At the GAM level, MgPb3S4 [C2/m, monoclinic] shows a volume of 26.4 Å³ per atom.

At the r2SCAN level, NaLiCuPS4 [I-4, tetragonal] (-1.6% (001) biaxial strain) shows a volume of 19.5 Å³ per atom.

At the r2SCAN+D3(BJ) level, α-TiBr3 shows a volume of 28.1 Å³ per atom. Measurements on TiBr3 (R-3) find a volume of 28.21 Å³/atom (diffraction).

According to PBEsol, YLuCu2Te4 [P2/m, monoclinic] has a volume of 26.4 Å³ per atom.

According to r2SCAN, Ti2S [P6_3/mmc, hexagonal] has a volume of 16.1 Å³ per atom. Experimentally, Ti2S (Pnnm) has a volume of 14.72 Å³/atom (diffraction).

At the SG4 level, BaAl2S4 [I422, tetragonal] shows a volume of 24.6 Å³ per atom.

According to PBEsol, In2NAs [P3m1, trigonal] has a volume of 21.2 Å³ per atom.

At the rev-vdW-DF2 level, Ag5H3F2 [C2/m, monoclinic] shows a volume of 12.2 Å³ per atom.

At the PBEsol level, ZnTaVO6 [P1, triclinic] shows a volume of 14.2 Å³ per atom.

According to HISS, Ga2NSb [Pmc2_1, orthorhombic] (uniaxial [100] strain of +1.2%) has a volume of 18.4 Å³ per atom.

According to PET-OMat-S (machine-learned potential), ordered RuGe0.25Si0.75 [R3, rhombohedral] has a volume of 13.6 Å³ per atom.

At the HSE06 level, KS8 [I4/mmm, tetragonal] shows a volume of 31.9 Å³ per atom.

At the r2SCAN level, ZnPbF6 [R-3] shows a volume of 13.8 Å³ per atom. Experiment gives ZnPbF6 (R-3) a volume of 13.86 Å³/atom (diffraction).

At the r2SCAN level, ordered PbS0.5Se0.5 [I4_1/amd, tetragonal] (P = 2 GPa) shows a volume of 27.1 Å³ per atom.

At the PET-OMat-S+D3(BJ) (machine-learned potential) level, MgTiRhGa [F-43m, cubic] shows a volume of 14.6 Å³ per atom.

According to PET-OMat-S (machine-learned potential), Ta2NbPt3Al6 [Cmmm] has a volume of 15.7 Å³ per atom.